First-principles data

Within DFT-PBEsol, Mo2CAl (P-6m2) (on the lattice of Mo2CSi) is found to have a basal-plane ρe-ph at 300 K of 20.90 uOhm cm, a c-axis electron-phonon resistivity at 300 K of 67.71 uOhm cm, an electron-phonon coupling parameter of 0.514 and an average distance an electron travels between collisions at 300 K of 4.007 nm. hcp La (P63/mmc) (at 4 GPa) was studied in DFT-PBEsol, where its D(E) averaged from about 0.2 eV below to about 0.2 eV above EF equals 1.554 states/eV per atom, its average Fermi velocity equals 3.940 10⁵ m/s, its direction-averaged Drude plasma frequency equals 6.284 eV, its in-plane Drude plasma frequency equals 5.949 eV, its Drude plasma frequency for light polarized along c equals 6.904 eV and its direction-averaged resistivity scaling figure of merit (ρ0λ) equals 6.922 10⁻¹⁶ Ω m². Within DFT-PBEsol, CsCl-type CsBr (Pm-3m) is found to have a cell parameter a of 4.247 Å, a crystallographic density Dx of 4.614 g/cm³ and a mean nearest-neighbour (NN) spacing of 3.678 Å. In experiments on it, a = 4.3 Å (298 K) and the density is 4.44 g/cm³ (Tl-activated scintillator). Within PET-OMAD-S (machine-learned potential), double perovskite Cs2NaScF6 is found to have a Hill shear modulus of 20.54 GPa, a polycrystalline Young's modulus (Hill) of 52.27 GPa, an elastic modulus C11 of 60.65 GPa, an elastic modulus C12 of 27.06 GPa, an elastic modulus C44 of 23.50 GPa and a polycrystalline Poisson's ratio ν (Hill average) of 0.272. Within DFT-PBEsol, TiNi2Zr (Fm-3m, #225) (remark: without LO-TO splitting) is found to have a highest phonon wavenumber at q = 0 (without LO–TO splitting) of 229 1/cm. Within DFT-PBEsol, MgCN2 (R-3m, #166) is found to have a Hill shear modulus of 25.95 GPa, a polycrystalline Young's modulus (Hill) of 71.76 GPa, an elastic modulus C11 of 147.0 GPa, an elastic modulus C12 of 45.06 GPa and an elastic modulus C13 of 60.15 GPa. Within PET-OMat-S (machine-learned potential), TaNbN (P4/nmm) is found to have a K0 of 248 GPa. zinc-blende GaAs (F-43m, #216) was studied in r2SCAN+rVV10, where its V/N equals 22.5 A^3/atom. In the lab, it shows a volume of 22.59 Å³/atom (diffraction). Sn2O (P-3m1, #164) was studied in DFT-r2SCAN, where its ρλ perpendicular to the c-axis equals 7.448 10⁻¹⁶ Ω m² and its ρ0λ along c equals 22.12 10⁻¹⁶ Ω m². Within PBE+D3(BJ), MgO (Fm-3m) is found to have a calculated band gap of 4.73 eV. Experiment gives MgO (Fm-3m) a band gap of 7.8 eV (direct). Cu (Fm-3m, #225) (-1.5% biaxial strain parallel to (001)) was studied in DFT-PBEsol, where its ρλ perpendicular to the c-axis equals 6.478 10⁻¹⁶ Ω m², its ρ0λ along c equals 6.372 10⁻¹⁶ Ω m² and its strain energy equals 3.147 meV per atom. Within DFT-PBEsol, NbWC (P4/nmm, #129) is found to have a ρλ perpendicular to the c-axis of 8.714 10⁻¹⁶ Ω m², a ρ0λ along c of 7.665 10⁻¹⁶ Ω m², a polycrystalline Poisson's ratio ν (Hill average) of 0.273, a vL (polycrystal) of 6.384 km/s, a shear sound speed (polycrystalline) of 3.567 km/s and a Debye temperature ΘD from the average sound velocity of 504.4 K. Within DFT-r2SCAN, NiRu (P4/mmm, #123) is found to have a D(E) averaged from about 0.2 eV below to about 0.2 eV above EF of 1.176 states/eV per atom and an average Fermi velocity of 4.295 10⁵ m/s. Al2AsP (P-4m2) was studied in DFT-PBE, where its calculated band gap equals 1.41 eV. Within DFT-PBE, LaN2 (Fm-3m, #225) is found to have a D(E) averaged from about 0.2 eV below to about 0.2 eV above EF of 1.441 states/eV per atom and an average Fermi velocity of 3.000 10⁵ m/s. rhombohedral YOF (at 10 gigapascals) was studied in DFT-r2SCAN, where its V/N equals 12.4 A^3/atom. Measurements on YOF (R-3m) at ambient pressure find a volume of 13.10 Å³/atom (diffraction). Within HSE06@PBE, defect chalcopyrite HgGa2Se4 (I-4) is found to have a calculated band gap of 1.80 eV. In the lab, it shows a band gap of 1.95 eV. Within PET-OMAD-S (machine-learned potential), Zr2HfCN2 (I4/mmm) is found to have a formation energy of -1.69 eV/atom. Cs2ICl (P4/mmm, #123) was studied in DFT-PBEsol, where its Hill shear modulus equals 8.75 GPa, its polycrystalline Young's modulus (Hill) equals 21.86 GPa, its Γ-point frequency of the computational cell's topmost phonon branch equals 92.70 1/cm, its polycrystalline Poisson's ratio ν (Hill average) equals 0.249, its vL (polycrystal) equals 2.442 km/s and its shear sound speed (polycrystalline) equals 1.412 km/s. β-Sn (+1% biaxial strain parallel to (001)) was studied in DFT-PBEsol, where its electron-phonon resistivity at 300 K equals 10.0 uOhm cm. Experiment gives unstrained Sn (I41/amd) a resistivity of 11.5 μΩ cm (293 K, bulk). NaSnN (P63mc, #186) was studied in DFT-PBEsol, where its Hill shear modulus equals 34.23 GPa, its polycrystalline Young's modulus (Hill) equals 85.78 GPa, its elastic modulus C11 equals 161.7 GPa, its elastic modulus C12 equals 39.67 GPa and its elastic modulus C13 equals 14.64 GPa. GaAlN2 (R3m, #160) (-0.8% biaxial strain parallel to (0001)) was studied in DFT-PBEsol, where its effective mass of electrons equals 0.23 m0. Within DFT-PBEsol, Hf3ZrN4 (P-6m2) is found to have a calculated band gap of 0.00 eV. Within DFT-r2SCAN, CaMg2Sb2 (P-3m1, #164) is found to have a V/N of 28.5 A^3/atom. Measurements on CaMg2Sb2 (P-3m1) find a volume of 28.51 Å³/atom (diffraction).